Formula	Symmetry	System	Functional	Volume [Å³ per atom]	lab value
CoPd2PtNi4	P4/mmm	-	DFT (r2SCAN)	12.5	-
Gd3AlO	P-4m2	-	DFT-PBEsol	21.1	-
BaCo2Ge	P63/mmc	-	hybrid DFT (HSE06)	23.2	-
ordered Sn₀.₄Ge₀.₃Si₀.₃	Imm2	ε_biax = -4.5% in the (001) plane	DFT (r2SCAN)	25.1	-
MnNi₅Al₄	P4/mmm	-	DFT-PBEsol	11.7	-
Ni₂Cu₇	P-31m	-	EAM (force field)	11.6	-
Li₂AuTaSe₂S₂	Fmm2	-	DFT (r2SCAN)	23.4	-
IrNi7Ge4	P-3m1	-	r2SCAN+rVV10	11.7	-
perovskite LuNiO₃	Pnma	-	PET-OMat-S (machine-learned potential)	10.5	LuNiO3 (P21/c): volume 10.31 Å³/atom (diffraction)
ordered Al₂.₅Ga₁.₅N₃Sb	Cm	-	DFT (r2SCAN)	14.3	-
Rb₃TaS₄	I-43m	-	DFT-PBEsol	31.6	-
Ti4CoAu8Al3	P4/mmm	at 8 GPa	HSEsol	15.3	-
KGaSnS₄	I-4	-	BEEF-vdW	29.8	-
Ag	-	ε_biax = -1.5% in the (110) plane	hybrid DFT (HSE06)	17.6	unstrained Ag (Fm-3m): volume 17.05 Å³/atom (293 K, diffraction)
Ca₂Ni₄AgAs₃	P-4m2	-	PET-OMat-S (machine-learned potential)	16.8	-
Sc₈BiSbTe₆	Fmm2	[010] axis strained uniaxially by -1%	DFT (r2SCAN)	26.0	-